Computed values

[GGA-PBEsol] monoclinic yttrium indium gallium nitride (YInGa₄N₆) (Cm, no. 8): shear modulus (VRH average) = 71.51 GPa, modulus of elasticity (Hill average) = 187.3 GPa, Poisson's ratio from the Hill-averaged bulk and shear moduli = 0.309
[GGA-PBEsol] rhombohedral yttrium gallium selenide (YGaSe₂) (R-3m, no. 166): shear modulus (VRH average) = 29.66 GPa, modulus of elasticity (Hill average) = 72.50 GPa, C11 = 80.68 GPa, C12 = 19.22 GPa, C13 = 28.64 GPa, C33 = 77.02 GPa
[PET-OMAD-S (machine-learned potential)] triclinic intermetallic ZrTiZn₄Al₁₀ (P-1, no. 2) (remark: doubtful): shear modulus (VRH average) = 34.59 GPa, modulus of elasticity (Hill average) = 90.44 GPa, ω_max(Γ) of the simulation cell = 358.5 1/cm, energy relative to the composition-weighted average of TiZn₂Al₅ and ZrZn₂Al₅ in their C2/m forms = 5.822 meV per atom, Poisson's ratio from the Hill-averaged bulk and shear moduli = 0.307, longitudinal wave speed c_L in a polycrystal = 5.354 km s⁻¹
[PET-OMat-S (machine-learned potential)] orthorhombic intermetallic Zr₂Co₂Sn (Cmmm, no. 65): shear modulus (VRH average) = 44.53 GPa, modulus of elasticity (Hill average) = 118.2 GPa, Poisson's ratio from the Hill-averaged bulk and shear moduli = 0.328, longitudinal wave speed c_L in a polycrystal = 4.694 km s⁻¹, transverse wave speed c_T in a polycrystalline solid = 2.376 km s⁻¹, Debye temperature (elastic) = 304.6 K
[MACE-MPA-0 (machine-learned potential)] orthorhombic intermetallic Rh₃Cu₂Ag₂ (Cmcm, no. 63): shear modulus (VRH average) = 51.34 GPa, modulus of elasticity (Hill average) = 136.0 GPa, ω_max(Γ) of the simulation cell = 190.3 1/cm, energy relative to the composition-weighted average of Rh₃Cu₄ and Rh₃Ag₄ in their I4/mmm forms = 44.23 meV per atom, Poisson's ratio from the Hill-averaged bulk and shear moduli = 0.325, longitudinal wave speed c_L in a polycrystal = 4.349 km s⁻¹
[rigid-ion Morse (force field)] rhombohedral SrTiO₃ (strontium titanate) (R3m, no. 160) (remark: doubtful): shear modulus (VRH average) = 96.39 GPa, modulus of elasticity (Hill average) = 243.0 GPa, C11 = 255.1 GPa, C12 = 125.9 GPa, C44 = 126.1 GPa, Poisson's ratio from the Hill-averaged bulk and shear moduli = 0.260 [observed: SrTiO3 (Pm-3m): Young's modulus = 285 GPa, Poisson's ratio = 0.23; SrTiO3 (cubic perovskite, Pm-3m): shear modulus = 117 GPa]
[MACE-MPA-0 (machine-learned potential)] rhombohedral intermetallic LaPd₃RhHg (R3m, no. 160): shear modulus (VRH average) = 32.85 GPa, modulus of elasticity (Hill average) = 89.26 GPa, ω_max(Γ) of the simulation cell = 212.6 1/cm, energy relative to the composition-weighted average of LaPd₄Hg and LaRh₄Hg in their F-43m forms = 24.65 meV per atom, Poisson's ratio from the Hill-averaged bulk and shear moduli = 0.359, longitudinal wave speed c_L in a polycrystal = 3.666 km s⁻¹
[HSE06] Lu5ScIrO12 (P1): shear modulus (VRH average) = 74.89 GPa, modulus of elasticity (Hill average) = 194.8 GPa, largest on-site spin moment = 1.464 Bohr magnetons, energy relative to the composition-weighted average of Sc₆IrO₁₂ and Lu₆IrO₁₂ in their R-3 forms = 2.335 meV per atom, Poisson's ratio from the Hill-averaged bulk and shear moduli = 0.300, longitudinal wave speed c_L in a polycrystal = 5.388 km s⁻¹